Ag2O3 (Fdd2): theory against experiment

### Formation energy
| source | value | notes |
|---|---|---|
| DFT-HSE06 | 0.276 eV/atom | calculated |
| r2SCANh | 0.067 eV/atom | calculated |
| DFT-PBEsol | -0.038 eV/atom | calculated |
| SevenNet-l3i5 (machine-learned potential) | 0.068 eV/atom | calculated |
| WC | -0.088 eV/atom | calculated |
| DFT (LDA) | -0.255 eV/atom | calculated |
| SevenNet-0 (machine-learned potential) | 0.05 eV/atom | calculated |
| MACE-MPA-0+D3(BJ) (machine-learned potential) | -0.087 eV/atom | calculated |
| DFT-r2SCAN | -0.045 eV/atom | calculated |
| vdW-DF2 | -0.267 eV/atom | calculated |
| r2SCAN+U | -0.133 eV/atom | calculated |
| r2SCAN+rVV10 | -0.088 eV/atom | calculated |
| DFT-PBE | 0.027 eV/atom | calculated |
| HSEsol | 0.204 eV/atom | calculated |
| experiment | 34 kJ/mol, or 0.0705 eV/atom | formation enthalpy |
| experiment | 33.9 kJ/mol, or 0.0703 eV/atom | formation enthalpy, 298 K |

### Density
| source | value | notes |
|---|---|---|
| DFT-r2SCAN | 7 g/cm³ | calculated |
| DFT-HSE06 | 6.901 g/cm³ | calculated |
| DFT-PBEsol | 7.105 g/cm³ | calculated |
| HSEsol | 7.21 g/cm³ | calculated |
| r2SCAN+rVV10 | 7.16 g/cm³ | calculated |
| DFT-PBE | 6.612 g/cm³ | calculated |
| r2SCANh | 7.05 g/cm³ | calculated |
| r2SCAN+U | 7 g/cm³ | calculated |
| experiment | 7.084 g/cm³ | - |

### Volume
| source | value | notes |
|---|---|---|
| r2SCAN0 | 12.26 Å³/atom | calculated |
| DFT (LDA) | 11.85 Å³/atom | calculated |
| MACE-MPA-0+D3(BJ) (machine-learned potential) | 12.79 Å³/atom | calculated |
| r2SCAN+D4+SOC | 12.31 Å³/atom | calculated |
| DFT-PBE | 13.25 Å³/atom | calculated |
| SevenNet-l3i5 (machine-learned potential) | 13.33 Å³/atom | calculated |
| PET-MAD-S 1.6 (machine-learned potential) | 12.37 Å³/atom | calculated |
| PBEsol+U+D3 | 12.06 Å³/atom | calculated |
| DFT-HSE06 | 12.69 Å³/atom | calculated |
| DFT-PBEsol | 12.33 Å³/atom | calculated |
| PBEsol0 | 12.12 Å³/atom | calculated |
| WC | 12.31 Å³/atom | calculated |
| DFT-r2SCAN | 12.51 Å³/atom | calculated |
| MACE-MPA-0 (machine-learned potential) | 13.42 Å³/atom | calculated |
| experiment | 12.36 Å³/atom | diffraction |